{"formula": "monoclinic SrCaAg3In intermetallic", "sg": "Cm, #8", "xc": "PET-OMat-S (machine-learned potential)", "volume per atom [Å3/atom]": 26.1}
{"formula": "GaBP2", "sg": "P3m1", "xc": "DFT (LDA)", "volume per atom [Å3/atom]": 15.3}
{"formula": "Si2CN4", "sg": "Aea2", "case": "-1.2% uniaxial strain along [100]", "xc": "r2SCAN+rVV10", "volume per atom [Å3/atom]": 13.0}
{"formula": "rock-salt TiN", "sg": "Fm-3m", "case": "-2.4% biaxial strain in the (111) plane", "xc": "DFT (LDA)", "volume per atom [Å3/atom]": 8.9, "lab value": "unstrained TiN (Fm-3m): volume 9.49 Å³/atom (diffraction)"}
{"formula": "tetragonal europium boride (EuB2)", "sg": "I4/mmm, #139", "xc": "hybrid DFT (HSE06)", "remark": "not the ground state", "volume per atom [Å3/atom]": 17.2}
{"formula": "tetragonal Mo2HfCN2", "sg": "I4mm, #107", "xc": "DFT (PBEsol)", "volume per atom [Å3/atom]": 10.8}
{"formula": "Ca2La4Sn2AsN", "sg": "I4/mmm", "xc": "HISS", "volume per atom [Å3/atom]": 29.9}
{"formula": "K2NiF4-type distrontium titanate", "xc": "DFT (PBEsol)", "volume per atom [Å3/atom]": 13.4, "lab value": "volume 13.58 Å³/atom (diffraction)"}
{"formula": "HgPbSn2S3Se", "sg": "Pm", "xc": "DFT (LDA)", "volume per atom [Å3/atom]": 23.3}
{"formula": "Zr3TiO", "sg": "Pm-3m", "xc": "DFT (r2SCAN)", "volume per atom [Å3/atom]": 17.9}
{"formula": "tetragonal copper indium ditelluride (CuInTe2)", "sg": "I-42d, #122", "xc": "DFT (PBEsol)", "volume per atom [Å3/atom]": 29.6, "lab value": "volume 29.33 Å³/atom (diffraction)"}
{"formula": "CaPd2Sn", "sg": "R-3m", "case": "+4.5% uniaxial strain along [1-100]", "xc": "hybrid DFT (HSE06)", "volume per atom [Å3/atom]": 21.6}
{"formula": "hexagonal hafnium nickel germanide (Hf6NiGe2)", "sg": "P-62m, #189", "xc": "DFT (r2SCAN)", "volume per atom [Å3/atom]": 18.9}
{"formula": "MnCo5Pt2", "sg": "I4/mmm", "xc": "optB86b-vdW", "volume per atom [Å3/atom]": 12.1}
{"formula": "wurtzite magnesium telluride", "sg": "P6_3mc, #186", "xc": "DFT (PBEsol)", "volume per atom [Å3/atom]": 33.4, "lab value": "volume 33.00 Å³/atom (diffraction)"}
{"formula": "rhombohedral barium silver arsenide (Ba2AgAs)", "sg": "R-3m, #166", "xc": "PET-OMAD-S (machine-learned potential)", "volume per atom [Å3/atom]": 38.1}
{"formula": "δ-GaSe", "sg": "P63mc", "xc": "r2SCAN+D3(BJ)", "volume per atom [Å3/atom]": 24.6, "lab value": "volume 24.41 Å³/atom (diffraction)"}
{"formula": "orthorhombic Cu2GeSTe2", "sg": "Imm2, #44", "xc": "DFT (r2SCAN)", "volume per atom [Å3/atom]": 23.8}
{"formula": "α-anhydrous cadmium sulfate", "case": "external pressure of 2 GPa", "xc": "DFT (r2SCAN)", "volume per atom [Å3/atom]": 11.9, "lab value": "CdSO4 (Pmn21) at ambient pressure: volume 12.12 Å³/atom (diffraction)"}
{"formula": "tetragonal SrCdZn intermetallic", "sg": "P4/nmm, #129", "xc": "DFT (r2SCAN)", "volume per atom [Å3/atom]": 27.3}
{"formula": "monoclinic ordered CaSn0.5Ge0.5Se2", "sg": "P2/m, #10", "case": "-2.25% isotropic strain within the (001) plane", "xc": "DFT (r2SCAN)", "volume per atom [Å3/atom]": 25.3}
{"formula": "orthorhombic magnesium silver telluride (MgAgTe2)", "sg": "Amm2, #38", "xc": "PET-MAD-S 1.6 (machine-learned potential)", "volume per atom [Å3/atom]": 27.5}
{"formula": "orthorhombic dihafnium nitride (Hf2N)", "sg": "Pnnm, #58", "xc": "SevenNet-0 (machine-learned potential)", "volume per atom [Å3/atom]": 15.4}
{"formula": "LaYV2O8", "sg": "I-4m2", "xc": "SevenNet-0+D3(BJ) (machine-learned potential)", "volume per atom [Å3/atom]": 14.5}
{"formula": "Cd3HgZn2Te6", "sg": "P3m1", "case": "at 0.5 GPa", "xc": "PET-OMat-S (machine-learned potential)", "volume per atom [Å3/atom]": 33.7}
{"formula": "zinc-blende GaN", "sg": "F-43m", "xc": "B3LYP", "volume per atom [Å3/atom]": 11.7, "lab value": "GaN (P63mc): volume 11.52 Å³/atom (diffraction)"}
{"formula": "rhombohedral ordered Zr0.75Ti0.25S2", "sg": "R-3m, #166", "xc": "r2SCAN+D3(BJ)", "volume per atom [Å3/atom]": 22.4}
{"formula": "monoclinic magnesium zinc cadmium chloride (Mg3ZnCd2Cl6)", "sg": "C2/m, #12", "xc": "PET-OMat-S (machine-learned potential)", "volume per atom [Å3/atom]": 31.4}
{"formula": "tetragonal Cs2RbOCl", "sg": "P4/mbm, #127", "xc": "DFT (r2SCAN)", "volume per atom [Å3/atom]": 35.1}
{"formula": "tetragonal ZrAuGa2 intermetallic", "sg": "P4/mmm, #123", "xc": "LAK", "volume per atom [Å3/atom]": 18.2}
{"formula": "orthorhombic Zn3Al intermetallic", "sg": "Imm2, #44", "xc": "hybrid DFT (HSE06)", "volume per atom [Å3/atom]": 15.8}
{"formula": "tetragonal niobium zirconium nitride (NbZrN)", "sg": "P4/nmm, #129", "xc": "r2SCAN+SOC", "volume per atom [Å3/atom]": 14.9}